Volume: calculated and measured

AgMn6(P3O10)(P2O7)2 (P21/m)
- calculated, r2SCAN+U: 11.84 Å³/atom
- experiment: 12.21 Å³/atom (diffraction)

Tutton's salt (NH4)2Co(SO4)2·6H2O
- calculated, r2SCAN+U+rVV10: 8.46 Å³/atom
- experiment: 8.86 Å³/atom (298 K, diffraction)

BaEu2NiO5 (Immm)
- calculated, DFT (r2SCAN): 14.12 Å³/atom
- calculated, MACE-MPA-0 (machine-learned potential): 14.59 Å³/atom
- calculated, DFT-PBEsol: 13.63 Å³/atom
- calculated, r2SCAN+U: 14.2 Å³/atom
- experiment: 14.24 Å³/atom (diffraction)

Ce(SO4)(OH) (P21/c)
- calculated, r2SCAN+U: 11.82 Å³/atom
- experiment: 11.77 Å³/atom (293 K, diffraction)